Computed values

| compound | space group | case | method | remark | volume [Å³/atom] | experiment |
|---|---|---|---|---|---|---|
| trigonal NiAgCu2Al6 | P3m1 | - | r2SCAN+rVV10 | - | 14.9 | - |
| rhombohedral Na2Hg2CaBi2 | R-3m | - | r2SCAN+SOC | - | 30.0 | - |
| triclinic C2H8ClN5O | P-1 | -1.5% uniaxial deformation along [001] | r2SCAN+D3(BJ) | - | 9.3 | unstrained C2H8ClN5O (P-1): volume 9.67 Å³/atom (120 K, diffraction) |
| Co2PtNi | Pmmm | - | LDA | - | 11.4 | - |
| triclinic Ba2LaRuO6 | P-1 | - | MACE-MPA-0+D3(BJ) (machine-learned potential) | - | 15.8 | volume 15.59 Å³/atom (diffraction) |
| rutile GeO2 | P42/mnm | - | r²SCAN | - | 9.3 | volume 9.26 Å³/atom (diffraction) |
| tetragonal Y2Sc3Ga2N7 | I4mm | - | PBEsol | - | 11.9 | - |
| ScMnNi4 | F-43m | - | PBEsol | - | 12.4 | - |
| monoclinic La6AgAuO12 | C2/m | -1.5% isotropic strain within the (001) plane | HSE06 | - | 15.2 | - |
| SnSi3O8 | C2 | - | MACE-MPA-0 (machine-learned potential) | - | 17.0 | - |
| monoclinic Sc4SSeTe4 | Cm | - | r2SCAN+D3(BJ) | - | 27.5 | - |
| hexagonal WMo3Se8 | P-6m2 | -3% isotropic strain within the (0001) plane | r2SCAN+D3(BJ) | - | 19.6 | - |
| tetragonal Ta2IrGe2 | P4/mbm | - | PBEsol | - | 15.8 | - |
| tetragonal VCo6Ge | P4/mmm | - | PET-OMat-S (machine-learned potential) | - | 11.2 | - |
| cubic Zr3TiO8 | P-43m | +2.4% isotropic strain within the (001) plane | HSE06 | - | 11.2 | - |
| monoclinic BaCaSeTe | P2/m | ordered, space group Pm, 67% unlike pairs | HSE06 | - | 34.6 | - |
| orthorhombic Na2CdGeS4 | Pmn21 | - | r²SCAN | - | 25.2 | - |
| orthorhombic Cu2CdHfSe4 | Aem2 | - | PBEsol | - | 23.8 | - |
| hexagonal CuSn | P6/mmm | - | MACE-MPA-0 (machine-learned potential) | - | 19.9 | CuSn (P63/mmc): volume 19.33 Å³/atom (diffraction) |
| NaFeF3 | Cmcm | - | SevenNet-0 (machine-learned potential) | doubtful: it relaxed to a cell whose proportions differ from the given one's by over 8% | 12.4 | volume 11.95 Å³/atom (300 K, diffraction) |
| rutile-type ZrO2 | P42/mnm | - | PBEsol | - | 12.7 | ZrO2 (P21/c): volume 11.74 Å³/atom (diffraction) |
| tetragonal Dy2Pt5Si2 | P4/mmm | - | r²SCAN | - | 17.2 | - |
| rhombohedral Ba2TlSbO6 | R-3 | - | HSE06 | - | 14.8 | - |
| tetragonal Sc5Sb4Se | I4/m | +1.5% uniaxial deformation along [100] | PET-OMAD-S (machine-learned potential) | - | 23.7 | - |